AlGd3C in Pm-3m | SevenNet-0 (machine-learned potential) | volume: 24 Å³/atom
WZrSnSe6 in P3m1, P = 2 GPa | rev-vdW-DF2 | volume: 23 Å³/atom
topaz-type Al2GeO4F2 | r²SCAN | mean electron effective mass: 0.45 m_e
alpha-Zr in P63/mmc | WC (remark: without LO-TO splitting) | highest zone-center phonon frequency: 162 cm-1
rock-salt TiN, +1% equibiaxial strain in (001) | LDA | volume: 9 Å³/atom; vs observed: unstrained TiN (Fm-3m): volume 9.49 Å³/atom (diffraction)
Mg3SeTe2 in P3m1 | GGA-PBEsol | volume: 31 Å³/atom
MgNi4S6 in R-3 | MACE-MPA-0 (machine-learned potential) | lowest optical phonon at the zone centre (negative if imaginary): 82.74 cm⁻¹
CoRh in Fd-3m | GGA-PBEsol | density of states within about 0.4 eV of the Fermi level: 1.361 states/eV per atom | spin polarisation near the Fermi level: -32.95 % | largest spin moment on one atom: 1.923 μB